{"compound": "B2 cobalt aluminide", "method": "DFT-r2SCAN", "density of states N(E) averaged over approximately EF ± 0.2 eV [states/eV per atom]": 0.346, "mean Fermi velocity ⟨vF⟩ [10⁵ m/s]": 2.980}
{"compound": "Pt2PAsSe6", "space_group": "Cm", "method": "DFT-PBE", "density of states N(E) averaged over approximately EF ± 0.2 eV [states/eV per atom]": 0.571}
{"compound": "NbVC", "space_group": "P3m1", "system": "+4.5% biaxial strain in the (11-20) plane", "method": "DFT-PBE", "density of states N(E) averaged over approximately EF ± 0.2 eV [states/eV per atom]": 0.530}
{"compound": "CaCeFe2O6", "space_group": "R32", "system": "4 GPa", "method": "DFT-PBEsol", "remark": "doubtful", "density of states N(E) averaged over approximately EF ± 0.2 eV [states/eV per atom]": 0.824, "spin polarisation in the vicinity of the Fermi level [%]": -66.95}
{"compound": "AuAg2PdIn", "space_group": "R3m", "system": "biaxially strained by -3.6% in the (0001) plane", "method": "DFT-PBEsol", "density of states N(E) averaged over approximately EF ± 0.2 eV [states/eV per atom]": 0.315, "E_strained − E_unstrained [meV atom⁻¹]": 23.66, "average in-plane stress (σxx + σyy)/2 (tensile > 0) [GPa]": -6.793}
{"compound": "L10 NiCu", "system": "biaxially strained by +3% in the (100) plane", "method": "DFT (LDA)", "remark": "doubtful", "density of states N(E) averaged over approximately EF ± 0.2 eV [states/eV per atom]": 1.093}
{"compound": "δ-niobium nitride", "method": "PBE+SOC", "density of states N(E) averaged over approximately EF ± 0.2 eV [states/eV per atom]": 0.504, "Voigt–Reuss–Hill shear modulus [GPa]": 119.9, "Hill Young's modulus EH [GPa]": 318.4, "c11 [GPa]": 639.3, "c12 [GPa]": 142.9, "c44 [GPa]": 70.15, "experiment": "shear modulus 165 GPa (Voigt average of elastic constants measured by neutron scattering), Young's modulus 400 GPa (sound velocity), C11 608 GPa (295 K, neutron scattering), C12 134 GPa (295 K, neutron scattering), C44 117 GPa (295 K, neutron scattering)"}
{"compound": "Sn2GeSi", "space_group": "Pmm2", "system": "(100) biaxial strain, ε∥ = +1.5%, ε⊥ = 0", "method": "DFT-PBE", "density of states N(E) averaged over approximately EF ± 0.2 eV [states/eV per atom]": 0.074}
{"compound": "GeSb2Te4 (GST124)", "space_group": "R-3m", "system": "biaxially strained by +1.2% in the (0001) plane", "method": "DFT-PBEsol", "remark": "doubtful", "density of states N(E) averaged over approximately EF ± 0.2 eV [states/eV per atom]": 0.356}
{"compound": "ZrTi3Si3Ge", "space_group": "Pm", "system": "in the unit cell of NbTi3Si3Ge", "method": "DFT-PBE", "density of states N(E) averaged over approximately EF ± 0.2 eV [states/eV per atom]": 0.322}
{"compound": "Sr2WMoO6", "space_group": "Fm-3m", "method": "DFT-r2SCAN", "density of states N(E) averaged over approximately EF ± 0.2 eV [states/eV per atom]": 0.185}
{"compound": "BiSbO4", "space_group": "P-4m2", "system": "at 8 GPa", "method": "DFT-PBE", "remark": "doubtful", "density of states N(E) averaged over approximately EF ± 0.2 eV [states/eV per atom]": 0.184}
{"compound": "Nb2N", "space_group": "P-3m1", "method": "r²SCAN+rVV10", "density of states N(E) averaged over approximately EF ± 0.2 eV [states/eV per atom]": 0.366, "mean Fermi velocity ⟨vF⟩ [10⁵ m/s]": 6.541}
{"compound": "cubic perovskite PbVO3", "method": "DFT (LDA)", "remark": "doubtful: a missing or small moment may come from starting with too little spin, or none", "density of states N(E) averaged over approximately EF ± 0.2 eV [states/eV per atom]": 0.374, "largest local spin magnetic moment μ_spin [μ_B]": 0.000}
{"compound": "AuAg3", "space_group": "R-3m", "method": "DFT-r2SCAN", "density of states N(E) averaged over approximately EF ± 0.2 eV [states/eV per atom]": 0.242, "mean Fermi velocity ⟨vF⟩ [10⁵ m/s]": 13.96}
{"compound": "FeCoB2", "space_group": "P2_1/m", "system": "biaxially strained by -1% in the (100) plane", "method": "DFT-PBEsol", "density of states N(E) averaged over approximately EF ± 0.2 eV [states/eV per atom]": 0.653, "spin polarisation in the vicinity of the Fermi level [%]": -68.26, "largest local spin magnetic moment μ_spin [μ_B]": 0.971, "E_strained − E_unstrained [meV atom⁻¹]": 2.410, "average in-plane stress (σxx + σyy)/2 (tensile > 0) [GPa]": -5.178}
{"compound": "InBSb2", "space_group": "P-4m2", "system": "+2% biaxial strain in the (001) plane", "method": "DFT-PBEsol", "remark": "doubtful", "density of states N(E) averaged over approximately EF ± 0.2 eV [states/eV per atom]": 0.130}
{"compound": "FeCo2", "space_group": "R3m", "system": "-3% biaxial strain in the (10-10) plane", "method": "vdW-DF2", "density of states N(E) averaged over approximately EF ± 0.2 eV [states/eV per atom]": 0.932, "spin polarisation in the vicinity of the Fermi level [%]": -37.34, "largest local spin magnetic moment μ_spin [μ_B]": 2.635}
{"compound": "PtAuIn2Ge2", "space_group": "R-3m", "method": "DFT-PBE", "density of states N(E) averaged over approximately EF ± 0.2 eV [states/eV per atom]": 0.395}
{"compound": "rock-salt zirconium nitride", "method": "MS2", "density of states N(E) averaged over approximately EF ± 0.2 eV [states/eV per atom]": 0.327, "mean Fermi velocity ⟨vF⟩ [10⁵ m/s]": 10.32}
{"compound": "Ag2H2PCl", "space_group": "Amm2", "system": "12 GPa", "method": "SCAN", "density of states N(E) averaged over approximately EF ± 0.2 eV [states/eV per atom]": 0.057}
{"compound": "bcc cobalt", "method": "DFT-PBE", "density of states N(E) averaged over approximately EF ± 0.2 eV [states/eV per atom]": 1.490, "mean Fermi velocity ⟨vF⟩ [10⁵ m/s]": 3.250, "spin polarisation in the vicinity of the Fermi level [%]": -80.09, "largest local spin magnetic moment μ_spin [μ_B]": 1.829, "experiment": "Co (Im-3m): ordered moment 1.7 μB (film, for Co)"}
{"compound": "Sr2RuSnO6", "space_group": "P4/mmm", "method": "DFT-PBE", "density of states N(E) averaged over approximately EF ± 0.2 eV [states/eV per atom]": 0.333, "spin polarisation in the vicinity of the Fermi level [%]": 8.00}
{"compound": "CoCu", "space_group": "P-3m1", "method": "revPBE", "density of states N(E) averaged over approximately EF ± 0.2 eV [states/eV per atom]": 0.528, "mean Fermi velocity ⟨vF⟩ [10⁵ m/s]": 4.934, "spin polarisation in the vicinity of the Fermi level [%]": -40.07, "largest local spin magnetic moment μ_spin [μ_B]": 1.705}